Simulation summary

When the (010) surface plane of tantalum pentoxide (Ta₂O₅) in Cmmm (6.5 Å thin film) is calculated with HSE03, the computed minimum direct band gap is 4.225 eV. As measured, bulk Ta2O5 (Amm2) has a band gap of 4.0 eV (powder, diffuse reflectance).
When As_Ge[0] in zinc germanium arsenide (ZnGeAs₂) in R3m (28-atom host supercell, chemical potentials taken from the elemental phases) is calculated with DFT-PBE (remark: doubtful: it includes the strain energy of another functional's geometry), the defect formation energy is 0.8 eV.
When the (110) surface plane of Fe₂PtNi in Pmmm (8.5 Å thin film) is calculated with DFT-PBEsol, the γ_surf is 2.2 J/m2.
We ran r²SCAN+D3(BJ) on Bi2Sb2Se3S3 in Pm and found that its conduction-band effective mass is 0.22 m_0.
When Oᵢ[0] in Hf₄SnGeSi₂O₁₆ in P4̄m2 (24-atom host supercell, chemical potentials taken from the elemental phases) is calculated with DFT-r2SCAN (remark: doubtful: it includes the strain energy of another functional's geometry), the defect formation energy is 1.7 eV.
We ran SevenNet-0 (machine-learned potential) on Ta₂CSe in P6̄m2 and found that its shear modulus (VRH average) is 78.32 GPa, its VRH Young's modulus is 212.6 GPa, its C11 is 352.2 GPa, its C12 is 201.4 GPa, its C13 is 159.1 GPa and its C33 is 502.9 GPa.
When zinc-blende InAs in F-43m is calculated with DFT-r2SCAN, the highest Γ-point phonon frequency of the simulation cell is 210.9 1/cm.
When AlIn₃N₄ in P4̄3m is calculated with DFT-PBEsol, the transverse sound velocity vt of the polycrystalline aggregate is 3.199 km s⁻¹ and the Debye temperature from elastic wave velocities is 441.5 K.
We ran DFT-r2SCAN on V_Al[0] in AlGaN₂ in R3̄m (52 atoms per supercell) and found that its mean radial displacement of the defect's first coordination shell (positive outward) is 0.146 Å and its largest host-atom relaxation distance is 0.147 Å.
We ran DFT-PBEsol on Sb_Pd in potassium tetrachloropalladate(II) (K₂PdCl₄) in P4/mmm (1/4 substitution) and found that its total spin magnetic moment of the cell is 0.999 μB and its highest spin magnetic moment among all atomic sites is 0.314 μB.
We ran DFT-PBEsol on Ca substituting for La in Sr2LaRuO6 in R-3 (1 in 4) (remark: not the ground state; doubtful) and found that its total spin magnetic moment of the cell is 11 μB.
When the (110) surface plane of zinc-blende aluminum nitride (9.3 Å thin film) is calculated with HSE03, the computed minimum direct band gap is 3.821 eV. Experiment gives AlN (F-43m) a smallest direct gap of 5.93 eV (film, spectroscopic ellipsometry).
When SnSiGe2 in P-4m2 is calculated with DFT-PBEsol, the density of states within about 0.4 eV of the Fermi energy is 0.073 states/eV per atom and the mixing energy relative to SiGe and SnGe in the F4̄3m structure is 46.19 meV/atom.
When V_C[0] in 3C-silicon carbide (54-atom simulation cell, Si-rich chemical potentials) is calculated with revPBE (remark: doubtful: it includes the strain energy of another functional's geometry), the defect formation energy is 4.0 eV.
When Re₃MoS₅Se₃ in Pm is calculated with PBE+D3(BJ), the average bond length from Mo to its 6 closest atoms is 2.460 Å and the average bond length from Re to its 6 closest atoms is 2.456 Å.
We ran DFT-r2SCAN on a (111)-oriented slab of NiAg₃ (≈9-Å-thick layer) and found that its work function φ is 4.6 eV.
We ran DFT-PBEsol on the (11-20) surface of wurtzite SiGe in P63mc (3.9 Å film, hydrogen-capped) and found that its IP is 5.5 eV.
We ran DFT-r2SCAN on the (110) surface plane of chalcopyrite copper gallium diselenide in I4̄2d (9.8 Å thin film) and found that its EA is 3.9 eV. In the lab, CuGaSe2 (I-42d) shows an electron affinity of 4 eV.
We ran DFT-PBE on a neutral Li vacancy in Li2ZrN2 in P-3m1 (45-atom cell) (remark: doubtful) and found that its total spin magnetic moment of the cell is 0.007 μB and its highest spin magnetic moment among all atomic sites is 0.000 μB.
We ran DFT-PBEsol on the (100) surface plane of Ag₂CuSn in Pmn2₁ (9.2 Å thin film) and found that its density of states within about 0.2 eV of the Fermi energy is 0.249 states/eV per atom.
When TiIrSi₂ in P2₁/m is calculated with PET-OMat-S (machine-learned potential), the lowest Γ-point phonon frequency excluding acoustic modes (imaginary reported as negative) is 98.91 1/cm.
We ran DFT-PBE on the (010) surface plane of alpha-zirconium monosilicide (3.8 Å thin film) and found that its γ_surf is 1.9 J/m2.
When the (100) surface plane of bismuth oxyselenide (Bi₂O₂Se) in I4/mmm (7.7 Å thin film) is calculated with DFT-r2SCAN (remark: doubtful: it includes the strain energy of another functional's geometry), the γ_surf is 0.6 J/m2.
We ran DFT-PBE on V_Al[0] (site 2 of 2) in AlB₂As₂P in P3m1 (48 atoms per supercell) and found that its density of states within about 0.4 eV of the Fermi energy is 0.098 states/eV per atom.